ordered ScZn0.25Cd0.75Sn [Imm2] by vdW-DF-C09 (remark: doubtful: it includes the strain energy of another functional's geometry) → energy of formation -0.40 eV/atom
Rb3TaTeSePo2 [Cm] by DFT (PBEsol) → energy of formation -0.70 eV/atom
intermetallic HfZr2Zn3 [P4/mmm] by r2SCAN+rVV10 → density of states within about 0.2 eV of the Fermi level 0.213 states/eV per atom
ordered NaAl0.5In0.5H4 [Amm2] by DFT (PBEsol) → volume 13.7 Å³/atom
ordered Co4Sn0.5Ge0.5 [C2/m] by DFT (PBEsol) → volume 12.7 Å³/atom
intermetallic Fe3Cu [P63/mmc] by DFT (r2SCAN) → density 8.033 g/cm³, mean distance to the nearest neighbour 2.535 Å, lattice constant a 5.096 Å, lattice constant c 4.248 Å, mean distance from the Cu site to its 12 nearest neighbours 2.569 Å
ordered Ba0.75Sr0.25C2 [C2], [100], [010] shear strain component = +1.8% by PET-OMAD-S+D3(BJ) (machine-learned potential) → lowest optical phonon at the zone centre (negative if imaginary) 50.22 cm⁻¹
GePtO4 [Cmmm] by DFT (r2SCAN) → energy of formation -1.21 eV/atom
SeS3 [P1] by r2SCAN+D3(BJ) → highest zone-centre vibration of the computed cell 530.1 cm⁻¹, energy of mixing from S and Se in the C2221 structure 15.21 meV/atom
MoNi4 [I4/m], +1.5% biaxial strain in the (001) plane by HISS → volume 11.2 Å³/atom; vs measured: unstrained MoNi4 (I4/m): volume = 11.66 Å³/atom (diffraction)
yttrium magnesium silicide YMg2Si2 [C2/m] by DFT (r2SCAN) → volume 20.1 Å³/atom
intermetallic SrZnGa [P63/mmc] by AM05 → energy of formation -0.32 eV/atom
KNaLi2Se2 [P4mm] by DFT (PBEsol) (remark: without LO-TO splitting) → top optical phonon 386 cm-1
ordered K1.5Na0.5ZnSe2 [Cm] by DFT (PBEsol) (remark: without LO-TO splitting) → top optical phonon 228 cm-1
magnesium lead tin sulfide Mg2Pb2SnS5 [R3m], uniaxial [0001] strain of -1.2% by DFT (PBEsol) (remark: without LO-TO splitting) → top optical phonon 314 cm-1
LuBiV2O8 [I-4] by hybrid DFT (HSE06) → mean electron mass 2.05 m_e
lanthanum scandium indium nitride LaScInN3 [Imm2], lattice fixed to that of YScInN3 by PBE0 → calculated band gap 2.40 eV
Ag2ZnSiSeS3 [P1] by DFT (LDA) → calculated band gap 1.36 eV
aluminum nitride [F-43m], -1.5% isotropic strain within the (001) plane by hybrid DFT (HSE06) → calculated smallest direct gap 5.665 eV; vs measured: AlN (F-43m): smallest direct gap = 5.93 eV (film, spectroscopic ellipsometry)
ordered Mo0.25W0.75 [Immm] by hybrid DFT (HSE06) → volume 15.7 Å³/atom
ordered Mg0.75Cd0.25O [Pmm2] by DFT (r2SCAN) → energy of formation -2.46 eV/atom
scandium lead tantalum oxide ScPb2TaO6 [Amm2] by hybrid DFT (HSE06) → calculated band gap 3.91 eV
Al2B3N5 [Imm2], under an applied pressure of 3 GPa by hybrid DFT (HSE06) → calculated smallest direct gap 4.616 eV
intermetallic FePtPdNi5 [P4/mmm] by DFT (PBEsol) → volume 11.7 Å³/atom
V4GePN2 [P-6m2] by hybrid DFT (HSE06) (remark: without LO-TO splitting) → top optical phonon 602 cm-1
Sr6SnSiNF [F-43m] by DFT (PBEsol) → shear modulus (Hill average) 33.89 GPa, Young's modulus (Hill average) 80.26 GPa, elastic constant C11 88.44 GPa, elastic constant C12 19.31 GPa, elastic constant C44 33.45 GPa, Poisson's ratio (Hill average) 0.184
indium gallium aluminum arsenide InGaAlAs3 [Cc] by DFT (PBEsol) (remark: without LO-TO splitting) → top optical phonon 351 cm-1
intermetallic ZrIr2Zn [P4/mmm], -1.5% isotropic strain within the (110) plane by hybrid DFT (HSE06) → calculated band gap 0.00 eV
ordered In0.6Al0.4P [I-4m2] by PET-OMat-S (machine-learned potential) → lowest optical phonon at the zone centre (negative if imaginary) 57.56 cm⁻¹
intermetallic BaMn2Sn2 [I4/mmm], [100], [001] shear strain component = +1.5% by HISS → net moment 0.00 μB/atom
K2Li2ThS4 [C2/m] by hybrid DFT (HSE06) → calculated smallest direct gap 3.496 eV, hole mass (harmonic mean over directions) 3.716 m_e
magnesium tantalate [Imm2] by DFT (PBEsol) → volume 12.1 Å³/atom; vs measured: MgTa2O6 (P42/mnm): volume = 11.38 Å³/atom (diffraction)